| compound | space group | case | theory | calculated direct band gap [eV] | lab value |
|---|---|---|---|---|---|
| ordered GaSe0.5S0.5 | P-3m1, trigonal | atomically thin sheet, 2-layer | HSE06@PBE | 2.622 | - |
| AlAs | - | (10-10)-oriented film, roughly 14 Å in thickness, outermost As sites occupied by N | LDA | 0.825 | - |
| β-GaSe | P63/mmc, hexagonal | - | LDA (VWN) | 0.625 | smallest direct gap = 1.97 eV (powder, diffuse reflectance) |
| CdS2Sn | R3m, rhombohedral | atomically thin sheet, 2-layer | PBE+D3(BJ) | 0.490 | - |